Simulation summary

We ran DFT-PBEsol on rock salt Al0.83Sc0.17N with Gd on 4.17% of the cation sites (stress-free, one quasi-random Al38Sc8Gd2N48 cell) (remark: not checked against measurements) and found that its unit-cell dimension a is 4.185 angstrom. When cubic gallium arsenide (GaAs) (space group No. 216) (with an isotropic external pressure maintained at 4 GPa) is calculated with RPBE, the length of lattice vector a is 5.686 angstrom. As measured, GaAs (cubic zinc blende, F-43m) at ambient pressure has a = 5.653 Å (XRD peak at bulk reference position). When polar orthorhombic (Pca21) Hf0.5Zr0.5O2 with Sn on 6.25% of the cation sites ((001) film at +2% biaxial strain, one quasi-random Hf15Zr15Sn2O64 cell) is calculated with DFT (LDA) (remark: not checked against measurements), the unit-cell dimension a is 5.305 angstrom, the b-axis lattice parameter is 5.095 angstrom and the lattice constant c is 4.957 angstrom. When hexagonal Ru<sub>2</sub>B<sub>3</sub> (space group No. 194) is calculated with DFT-r2SCAN, the length of lattice vector a is 2.909 angstrom and the lattice parameter c is 12.762 angstrom. Experimentally, it has a = 2.904, c = 12.812 Å (W2B5 type, arc-melted, X-ray powder diffraction). We ran r²SCAN+rVV10 on a 180° ferroelectric domain wall lying in the (10-10) plane of wurtzite Al<sub>0.583</sub>Sc<sub>0.417</sub>N (zigzag inversion domain wall IDB*, one random distribution of the alloying elements, 216 sites in the model) and found that its a-axis lattice parameter (single domain) is 3.314 angstrom and its single-domain lattice parameter c is 4.945 angstrom. When the 8-formula-unit SrTiO<sub>3</sub> perovskite supercell with 4 Ca substituted for Sr ((001) layer, ε<sub>biaxial</sub> = +3%, one quasi-random configuration, SG Pm, pseudocubic setting with a ≤ b) is calculated with DFT-PBEsol (remark: not checked against measurements; for one orientation of the dopants), the length of lattice vector a is 3.979 angstrom, the unit cell parameter b is 3.979 angstrom, the lattice parameter c is 3.764 angstrom and the unit-cell volume per formula unit (V/Z) is 59.58 Å³. When Pca2₁ HfO<sub>2</sub> with Ba on 6.25% and Mo on 6.25% of the cation sites (unstressed, disorder represented by a single Hf<sub>28</sub>Ba<sub>2</sub>Mo<sub>2</sub>O<sub>64</sub> quasirandom cell) is calculated with r²SCAN+rVV10 (remark: not checked against measurements), the unit-cell dimension a is 5.274 angstrom, the b-axis lattice parameter is 5.078 angstrom and the lattice constant c is 5.103 angstrom. We ran DFT (LDA) on TiO<sub>2</sub>:Zr (rutile, 1 Zr_Ti in 8 f.u.) (epitaxial (110) film, 0% misfit strain, C2/m phase, ideal rutile frame with a ≤ b) (remark: not checked against measurements; for one orientation of the dopants) and found that its length of lattice vector a is 4.589 angstrom, its unit cell parameter b is 4.589 angstrom, its lattice parameter c is 2.960 angstrom, its unit-cell volume per formula unit (V/Z) is 31.17 Å³ and its largest departure of a unit-cell angle from 90° is 0.5 deg. We ran DFT-PBEsol on cubic rhodium (Rh) (space group No. 225) and found that its length of lattice vector a is 3.7803 angstrom. When Rh (Fm-3m) is measured, a = 3.8 Å (fcc, 298 K). We ran DFT-HSE06 on (Be, Hf)-codoped w-AlN with Be on 12.5% and Hf on 12.5% of cation sites (unstressed, disorder represented by a single Al<sub>36</sub>Be<sub>6</sub>Hf<sub>6</sub>N<sub>48</sub> quasirandom cell) (remark: not checked against measurements) and found that its unit-cell dimension a is 3.157 angstrom and its lattice constant c is 4.901 angstrom. When polar o-HfO<sub>2</sub> with 12.5% of the cations replaced by Eu and 3.12% of the O sites left vacant as compensation (unstressed, disorder represented by a single Hf<sub>28</sub>Eu<sub>4</sub>O<sub>62</sub> quasirandom cell) is calculated with DFT-PBEsol (remark: not checked against measurements), the unit-cell dimension a is 5.255 angstrom, the b-axis lattice parameter is 5.067 angstrom and the lattice constant c is 5.119 angstrom. When zb-GaN:Er with Er on 50% of cation sites (unstressed, disorder represented by a single Ga<sub>24</sub>Er<sub>24</sub>N<sub>48</sub> quasirandom cell) is calculated with DFT-PBEsol (remark: not checked against measurements), the unit-cell dimension a is 4.836 angstrom. We ran DFT-r2SCAN on cubic PtHg<sub>4</sub> (space group No. 229) and found that its length of lattice vector a is 6.285 angstrom. In the lab, it shows a = 6.186 Å (diffraction). We ran DFT-PBEsol on layered hexagonal ZnO doped with 25 cat% Sr, held flat (unstressed, disorder represented by a single Zn<sub>36</sub>Sr<sub>12</sub>O<sub>48</sub> quasirandom cell) (remark: not checked against measurements) and found that its unit-cell dimension a is 3.573 angstrom and its lattice constant c is 4.792 angstrom. When perovskite-type BaTiO<sub>3</sub> (P4mm film in (001) orientation, in-plane lattice locked to SrRuO<sub>3</sub>, pseudocubic axes labeled so that a ≤ b) is calculated with DFT (LDA) (remark: not checked against measurements), the length of lattice vector a is 3.864 angstrom, the unit cell parameter b is 3.864 angstrom, the lattice parameter c is 4.064 angstrom, the unit-cell volume per formula unit (V/Z) is 60.69 Å³ and the average M–X–M angle between connected octahedra is 173.9 deg. We ran DFT-PBEsol on Ta2Be (space group I4/mcm) and found that its length of lattice vector a is 5.9884 angstrom and its lattice parameter c is 4.8356 angstrom. When Ta2Be (I4/mcm) is measured, a = 5.99, c = 4.85 Å (CuAl2 type). When w-AlN:B with B at 16.7% of cation sites ((0001) thin film under +3% biaxial strain, one quasirandom Al<sub>40</sub>B<sub>8</sub>N<sub>48</sub> supercell) is calculated with DFT-PBEsol (remark: not checked against measurements), the unit-cell dimension a is 3.116 angstrom and the lattice constant c is 4.760 angstrom. When cation-deficient wurtzite Zn<sub>0.67</sub>Mg<sub>0.33</sub>O with 6.25% of cation sites vacant to compensate La on 12.5% of cation sites (unstressed, disorder represented by a single Zn<sub>23</sub>Mg<sub>16</sub>La<sub>6</sub>O<sub>48</sub> quasirandom cell) is calculated with DFT-PBEsol (remark: not checked against measurements), the unit-cell dimension a is 3.333 angstrom and the lattice constant c is 5.144 angstrom. When the 8-formula-unit BaTiO<sub>3</sub> perovskite supercell with 2 Sn substituted for Ti (single SQS, zero stress, space group Cm, pseudocubic a ≤ b ≤ c) is calculated with DFT (LDA) (remark: not checked against measurements), the length of lattice vector a is 3.972 angstrom, the unit cell parameter b is 3.972 angstrom, the lattice parameter c is 4.016 angstrom, the unit-cell volume per formula unit (V/Z) is 63.37 Å³, the average M–X–M angle between connected octahedra is 174.8 deg and the largest departure of a unit-cell angle from 90° is 0.1 deg. When zinc blende GaN with Lu on 33.3% of the cation sites (stress-free, one quasi-random Ga32Lu16N48 cell) is calculated with r²SCAN+rVV10 (remark: not checked against measurements), the unit-cell dimension a is 4.689 angstrom. When orthorhombic TiNiAs (space group No. 62) (lattice parameters b < a < c) is calculated with DFT-r2SCAN, the length of lattice vector a is 6.213 angstrom, the unit-cell parameter b is 3.700 angstrom and the lattice parameter c is 7.103 angstrom. When polar o-Hf<sub>0.5</sub>Zr<sub>0.5</sub>O<sub>2</sub> with 3.12% of the cations replaced by Ba and 1.56% of the O sites left vacant as compensation ((111) thin film under -2% biaxial strain, one quasirandom Zr<sub>16</sub>Hf<sub>15</sub>BaO<sub>63</sub> supercell) is calculated with DFT-PBEsol (remark: not checked against measurements), the unit-cell dimension a is 5.215 angstrom, the b-axis lattice parameter is 5.004 angstrom and the lattice constant c is 5.047 angstrom. When polar o-ZrO<sub>2</sub> with 6.25% of the cations replaced by Gd and 1.56% of the O sites left vacant as compensation (unstressed, disorder represented by a single Zr<sub>30</sub>Gd<sub>2</sub>O<sub>63</sub> quasirandom cell) is calculated with DFT-PBEsol (remark: not checked against measurements), the unit-cell dimension a is 5.262 angstrom, the b-axis lattice parameter is 5.077 angstrom and the lattice constant c is 5.111 angstrom. We ran DFT (LDA) on layered hexagonal AlN doped with 8.33 cat% In, held flat (ε<sub>xx</sub> = ε<sub>yy</sub> = -3% referred to the wurtzite phase's (0001) plane, one SQS realization, Al<sub>44</sub>In<sub>4</sub>N<sub>48</sub>) (remark: not checked against measurements) and found that its unit-cell dimension a is 3.028 angstrom and its lattice constant c is 4.742 angstrom. We ran DFT (LDA) on ZrO<sub>2</sub> (Pca2₁) doped with Ce at 6.25% of the cation sublattice ((111) thin film under +1% biaxial strain, one quasirandom Zr<sub>30</sub>Ce<sub>2</sub>O<sub>64</sub> supercell) (remark: not checked against measurements) and found that its unit-cell dimension a is 5.248 angstrom, its b-axis lattice parameter is 5.067 angstrom and its lattice constant c is 5.078 angstrom. We ran DFT-r2SCAN on zinc blende AlN with Er on 25% of the cation sites (stress-free, one quasi-random Al36Er12N48 cell) (remark: not checked against measurements) and found that its unit-cell dimension a is 4.576 angstrom. When anatase TiO2 with 1 Be for Ti and 2 F for O in 8 formula units (lowest arrangement found, stress-free, space group P1, the ideal anatase cell's axes a ≤ b) is calculated with DFT-PBEsol (remark: not checked against measurements), the length of lattice vector a is 3.737 angstrom, the unit cell parameter b is 3.820 angstrom, the lattice parameter c is 9.492 angstrom, the unit-cell volume per formula unit (V/Z) is 33.87 Å³ and the largest departure of a unit-cell angle from 90° is 0.7 deg. We ran DFT-HSE06 on ZrO<sub>2</sub> in the polar orthorhombic Pca2_1 structure with Al replacing 6.25% and Ce replacing 3.12% of the cations, charge-balanced by vacancies on 1.56% of the O sites (unstressed, disorder represented by a single Zr<sub>29</sub>Al<sub>2</sub>CeO<sub>63</sub> quasirandom cell) (remark: not checked against measurements) and found that its unit-cell dimension a is 5.266 angstrom, its b-axis lattice parameter is 5.051 angstrom and its lattice constant c is 5.069 angstrom. We ran DFT-r2SCAN on (Be, Ge)-codoped w-AlN with Be on 4.17% and Ge on 4.17% of cation sites (unstressed, disorder represented by a single Al<sub>44</sub>Be<sub>2</sub>Ge<sub>2</sub>N<sub>48</sub> quasirandom cell) (remark: not checked against measurements) and found that its unit-cell dimension a is 3.098 angstrom and its lattice constant c is 4.969 angstrom. We ran r²SCAN+rVV10 on Hf<sub>0.5</sub>Zr<sub>0.5</sub>O<sub>2</sub> (Pca2₁) doped with Ge at 6.25% of the cation sublattice (unstressed, disorder represented by a single Hf<sub>15</sub>Zr<sub>15</sub>Ge<sub>2</sub>O<sub>64</sub> quasirandom cell) (remark: not checked against measurements) and found that its unit-cell dimension a is 5.278 angstrom, its b-axis lattice parameter is 5.018 angstrom and its lattice constant c is 5.051 angstrom. When layered hexagonal (held flat) AlN with Y on 8.33% of the cation sites (stress-free, one quasi-random Al44Y4N48 cell) is calculated with DFT (LDA) (remark: not checked against measurements), the unit-cell dimension a is 3.335 angstrom and the lattice constant c is 4.196 angstrom. We ran r²SCAN+rVV10 on wurtzite Al0.67Sc0.33N with B on 16.7% of the cation sites ((0001) film at -2% biaxial strain, one quasi-random Al24Sc16B8N48 cell) (remark: not checked against measurements) and found that its unit-cell dimension a is 3.154 angstrom and its lattice constant c is 4.955 angstrom.